Computed values

At the LDA level, WCo5 in Cmmm (remark: doubtful: it includes the strain energy of another functional's geometry) shows a formation energy of -0.01 eV atom⁻¹.
At the r2SCAN level, zirconium dodecaboride in Fm-3m (+2.4% isotropic strain within the (111) plane) shows a density of states within about 0.4 eV of the Fermi energy of 0.100 states/eV per atom, an energy difference ΔE with respect to the unstrained lattice of 17.20 meV atom⁻¹ and a mean in-plane stress σ∥ (positive = tensile) of 14.12 GPa.
At the DD-PBE0 level, SrPdSb2O6 in R3 shows a theoretical bandgap energy of 1.48 eV.
According to r2SCAN+D3(BJ), Nb2W2S7Se in P3m1 has a formation energy of -1.06 eV atom⁻¹.
At the PBEsol level, Au3POSe3 in Cm shows an average volume per atom of 24.3 A^3/atom.
At the PBEsol level, ordered In0.5Ga0.5Sb in P4/mmm shows an average volume per atom of 25.5 A^3/atom.
According to MACE-MPA-0 (machine-learned potential), Y6PdIn2 in P-62m has a B0 of 42 GPa.
At the PBEsol level, MoCuAl2 in P4/mmm (-2.4% isotropic strain within the (100) plane) shows a density of states within about 0.2 eV of the Fermi energy of 0.606 states/eV per atom, a mean carrier speed at the Fermi energy of 3.599 10⁵ m/s, an energy difference ΔE with respect to the unstrained lattice of 11.76 meV atom⁻¹ and a mean in-plane stress σ∥ (positive = tensile) of -6.068 GPa.
According to AM05, K2CdSnI6 in R3 has an average volume per atom of 43.0 A^3/atom.
At the HSE06 level, Ta3CrAl2C2 in P3m1 shows an average volume per atom of 13.4 A^3/atom.
At the PET-OMAD-S (machine-learned potential) level, silica in P212121 (+2% isotropic strain within the (010) plane) shows an average volume per atom of 15.5 A^3/atom. In experiments on unstrained SiO2 (P3221), the volume is 12.56 Å³/atom (298 K, diffraction).
At the TM level, BaTaO3 in Pm-3m shows a formation energy of -3.00 eV atom⁻¹.